Computed values

Calculations on TiMgGeO5 [Amm2, #38] (biaxial ε∥ = +2.4%, (010) plane) with DFT (PBEsol) yield a lattice constant a of 10.12 Å, a unit cell dimension b of 3.595 Å, a cell parameter along the c axis of 9.964 Å, a ρ of 4.119 g/cm^3, an avg. NN distance rNN of 1.890 Å and a shortest Mg nearest-neighbour distance of 1.988 Å.
Calculations on Ru2NbZrSi2 [Pm, #6] (external pressure of 8 GPa) with vdW-DF-C09 yield a mean density of states in a window of roughly ±0.4 eV centred on EF of 0.609 states/eV per atom.
Calculations on AlGa2NAs2 [P3m1, #156] with DFT-LDA yield a mean density of states in a window of roughly ±0.2 eV centred on EF of 0.072 states/eV per atom.
Calculations on Ga3SbN4 [P3m1, #156] with GFN1-xTB (tight binding) yield a lowest optical phonon frequency at Γ (imaginary shown as negative) of -80.49 1/cm.
With SCAN, we obtain for defect chalcopyrite ZnGa2S4 [I-4] (+2% biaxial strain in the (001) plane) a me* of 0.24 m_0.
Calculations on K2MgHfO4 [C2/m] (-2% uniaxial strain along [001]) with DFT (PBE) (remark: doubtful) yield a harmonic mean of the directional hole effective masses of 1.964 m_0.
Calculations on TiSiC2 [P3m1, #156] with r2SCAN meta-GGA (remark: doubtful) yield a me* of 0.84 m_0.
Calculations on InSc2YN4 [P2/m, #10] with PET-MAD-S 1.6 (machine-learned potential) yield an average volume per atom of 12.5 Å3/atom.
Calculations on InZnY [Imma, #74] (+3% [010] uniaxial strain) with DFT (PBE) yield a mean density of states in a window of roughly ±0.2 eV centred on EF of 0.797 states/eV per atom, an energy relative to the unstrained structure of 4.632 meV atom⁻¹ and a uniaxial stress (tension positive) of 2.634 GPa.
With HSE06@PBE, we obtain for AgCl [P63/mmc, #194] a computed energy gap of 2.82 eV. In experiments on AgCl (rock-salt, Fm-3m), the band gap is 3.2 eV (300 K, indirect).
Calculations on Al4NiCoRu2 [Cmmm, #65] (biaxial ε∥ = -3%, (001) plane) with DFT (PBEsol) yield an average volume per atom of 12.0 Å3/atom.
Calculations on LiRhSc2 [Fm-3m] with r2SCAN meta-GGA yield an average volume per atom of 17.5 Å3/atom.
With DFT (PBE), we obtain for HfBaO2Cl2 [P4mm, #99] a computed minimum direct band gap of 2.015 eV.
With r2SCAN meta-GGA, we obtain for AlIn2As2Sb [P3m1, #156] (external pressure of 3 GPa) an average volume per atom of 27.4 Å3/atom.
Calculations on RuCoSi4 [P4/mmm] with DFT (PBE) yield a formation energy from the elements of -0.36 eV atom⁻¹.
With DFT (PBEsol), we obtain for Bi [P63/mmc, #194] an average volume per atom of 30.1 Å3/atom. When Bi (R-3m) is measured, the volume is 35.38 Å³/atom (diffraction).